crystal  symmetry  system  functional  remark  computed E_g [eV]  expt.
ordered In0.25Al0.5Ga0.25P0.5Sb0.5  Pm  cell parameters taken from InAl2GaAs2Sb2  HSE06 hybrid DFT  -  0.7  -
La2RhSe  P4/mmm  -  HSE06 hybrid DFT  -  0.0  -
Cd2Cu5O7  R3m  -  HSE06 hybrid DFT  -  0.0  -
Li3TaO4  C2/m  -  B1WC  -  4.0  Li3TaO4 (alloy, Fm-3m): band gap = 4.65 eV
Cu3Au-type PtNi3  -  -2% isotropic strain within the (110) plane  SCAN  -  0.0  -
ordered InTe0.5Se0.5  P1  -  rMGGAC  -  1.1  -
ordered ScTa0.5Nb0.5O4  P2  -  r2SCAN meta-GGA  -  4.2  -
B19 NbPt  -  -0.8% uniaxial deformation along [001]  LDA (VWN)  -  0.0  unstrained NbPt (phase not stated): band gap = 0 eV (a metal, no gap)
Sr2PdO4  Cmmm  -  SCAN+rVV10  -  1.1  -
ZrTaW2Ge2  P4mm  -  HSE06 hybrid DFT  -  0.0  -
NiCo2Pt  P4/mmm  -  mBEEF  -  0.0  -
Hf2ZrWN4  P3m1  -  DFT (PBEsol)  -  0.0  -
4Hb-TaS2  P6_3/mmc  +1% isotropic strain within the (0001) plane  optB88-vdW  -  0.0  -
hexagonal YSi2  -  +1.2% shear, axes [0001] and [1-100]  DFT (PBEsol)  -  0.0  unstrained YSi2 (phase not stated): band gap = 0 eV (metallic, no gap)
MnPt3O6  Cmmm  -  HISS  not the ground state  1.9  -
MgGeP2  I-42d  +1% isotropic strain within the (100) plane  HSE06 hybrid DFT  -  2.2  unstrained MgGeP2 (sphalerite, F-43m): band gap = 2.0 eV
3R-WS2  -  -2.4% uniaxial deformation along [1-100]  r²SCAN+D3(BJ)  -  1.2  unstrained WS2 (3R, R3m): optical gap = 2.07 eV
CaPbSe2  P4/mmm  -  rSCAN  -  1.0  -
In4AlGaN4Sb2  P1  -  HSE06 hybrid DFT  -  0.0  -
Cu2SnBr6  R-3  at a pressure of 8 GPa  r²SCAN+D3(BJ)-ATM  -  0.6  -
pyrite-type MgTe2  -  -  SCAN  -  1.4  -
ordered CuS0.25Se0.25Te0.5  P3m1  -  rMGGAC  -  0.0  -
BaNi2P2  I4/mmm  at a pressure of 1.5 GPa  HSE06 hybrid DFT  doubtful: it relaxed to a cell whose proportions differ from the given one's by over 8%  0.0  BaNi2P2 (122 type, I4/mmm) at ambient pressure: band gap = 0 eV (a metal, no gap)
Ag3SbO4  P-43n  -2% uniaxial deformation along [110]  HSE06 hybrid DFT  doubtful  0.7  -
Ca2AuN  R-3m  -  HSE06 hybrid DFT  -  1.4  -
GeSi6C  R3m  -  SCAN  -  0.0  -
Li2CaMgCl6  R3  -  DFT-LDA  -  5.6  -
TaWCo6  P4/mmm  -  HSE12s+SOC  -  0.0  -
Zr2CN4  P-3m1  -  HLE17  -  2.3  -
Sc2S  P-3m1  +1.2% uniaxial deformation along [1-100]  HSE06 hybrid DFT  -  0.0  -
TaRuNiZn  F-43m  -  HSE06 hybrid DFT  -  0.0  -
lime (CaO)  -  +1.6% axial strain along [110] at fixed cross-section  HSE06 hybrid DFT  -  5.3  unstrained CaO (Fm-3m): band gap = 7.0 eV